First-principles data

compound; space group; system; observed; theory; remark; result
MgNi2Sb; Fm-3m; -; -; PBEsol+DMFT; -; "long-time d-shell moment in the paramagnet (maximum over sites) 0.045 Bohr magnetons; largest instantaneous d-shell magnetic moment 0.865 Bohr magnetons; quasiparticle mass enhancement 1.204"
AgScMnCl6; P312; -; -; LDA; -; calculated energy band gap 1.6 eV
Li6SbAs; P4/nmm; 2 + 2 superlattice; -; rMS-RPBEl; doubtful; effective mass of electrons 0.37 m0
La8Se3S9; Pm; -; -; HSE06; -; calculated energy band gap 1.6 eV
Zn2Sn2As3Sb; C2; biaxially strained by -2.4% in the (001) plane; -; PET-MAD-S 1.6 (machine-learned potential); -; "E_strained − E_unstrained 9.860 meV/atom; direction-averaged in-plane stress σ_ip (positive for tension) -2.506 GPa"
TiAl3; Pmmm; -; -; LDA; without LO-TO splitting; highest-frequency Γ mode without LO–TO splitting 337 1/cm
TaHf2W3; P4/mmm; on the lattice of TaNb2W3; -; HSE06; -; electronic DOS in a window of about ±0.2 eV centered on the Fermi energy 1.022 states/eV per atom
Sr4GeSI2; P2/m; -; -; HSE06; doubtful; harmonic average of the effective mass of holes over crystal directions 0.421 m0
BaIrSiO6; P312; -; -; HSE06; -; maximum local spin moment 1.360 Bohr magnetons
MgNiO2; Pmmm; -; -; TASK; -; net magnetization 0.0 μB per atom
AlGa3O4F4; P-6m2; -; -; PBEsol; -; "a-axis length 6.411 Å; unit-cell edge length c 3.841 Å; D_calc 4.568 g/cm³; mean nearest-neighbour distance 1.861 Å; average nearest-neighbor distance around Ga (CN = 5) 1.889 Å"
SrMgAu2; P4/mmm; -; -; PBEsol; -; bulk elastic modulus 61 GPa
Ga2AlInP4; Amm2; -; -; MACE-MPA-0 (machine-learned potential); -; softest optical mode frequency at q = 0 (negative if unstable) 70.24 1/cm
LaAuO3; Ama2; -; -; HSE06; -; calculated energy band gap 3.6 eV
wurtzite zinc(II) oxide; -; biaxially strained by +1.6% in the (10-10) plane; unstrained ZnO (P63mc): volume 11.90 Å³/atom (298 K, diffraction); PBEsol; -; mean atomic volume 12 A^3/atom
In5As4Sb; R3m; -; -; PET-MAD-S 1.6 (machine-learned potential); -; "elastic stiffness constant C44 20.31 GPa; Voigt-Reuss-Hill Poisson ratio ν_VRH 0.308; Vickers hardness (empirical model) 3.469 GPa; longitudinal acoustic velocity (polycrystalline average) 3.855 km s⁻¹; polycrystalline transverse sound velocity 2.029 km s⁻¹; Debye temperature derived from elastic moduli 218.3 K"
TiTe2S; P21/m; -; -; r2SCAN+SOC; -; electronic DOS in a window of about ±0.4 eV centered on the Fermi energy 0.260 states/eV per atom
WNbMoAl; P4mm; -; -; PBEsol; without LO-TO splitting; highest-frequency Γ mode without LO–TO splitting 327 1/cm
LiBa2AgSb2; P-6m2; -; -; PBE0-1/3; -; calculated energy band gap 1.9 eV
SnSi3; P-6m2; -0.5% uniaxial strain parallel to [0001]; -; r2SCAN; -; mean atomic volume 23 A^3/atom
GaAl2B2N5; Cm; -; -; LDA; doubtful; effective mass of electrons 0.42 m0
Ti4AgZn; P4/mmm; -; -; MACE-MPA-0 (machine-learned potential); "doubtful: it relaxed to a cell whose proportions differ from the given one's by over 8%; without LO-TO splitting"; highest-frequency Γ mode without LO–TO splitting 265 1/cm
Y3PdGa2; P4/mmm; -; -; HSE06; -; bulk elastic modulus 75 GPa
cubic cadmium telluride; -; +2.25% shear, axes [001] and [110]; -; PBEsol+D3(BJ); -; "E_strained − E_unstrained 1.044 meV/atom; shear stress σ_s 0.446 GPa"
TiCo2Pt; P4/mmm; ε_biax = -2.25% in the (001) plane, all other strains zero; -; EAM (force field); doubtful: it relaxed to a cell whose proportions differ from the given one's by over 8%; "E_strained − E_unstrained 18.69 meV/atom; direction-averaged in-plane stress σ_ip (positive for tension) -10.41 GPa"
La2FeAlO6; I4/m; -; -; HLE17; not the ground state; net magnetization 0.1 μB per atom
NiAuAl2; R3m; -; -; HSE12s+SOC; -; mean atomic volume 15 A^3/atom
MnCr2Se4; P-1; -; -; WC; -; net magnetization 0.0 μB per atom
HgCd4SeTe4; R3m; biaxially strained by +1.5% in the (0001) plane; -; r2SCAN; without LO-TO splitting; highest-frequency Γ mode without LO–TO splitting 179 1/cm
BaSiN2; I-42d; biaxially strained by +0.8% in the (110) plane; -; r2SCAN; -; "a-axis length 5.522 Å; unit-cell edge length c 7.626 Å; D_calc 5.527 g/cm³; mean nearest-neighbour distance 2.013 Å; minimum first-shell distance around Ba 2.814 Å; longest Ba–neighbour distance in the first coordination sphere 2.839 Å"
Ti2S2SeTe; P3m1; -; -; rVV10; -; bulk elastic modulus 37 GPa
Si3Ge2Sn; I-4m2; -; -; PET-OMat-S (machine-learned potential); -; formation enthalpy 0.1 eV atom⁻¹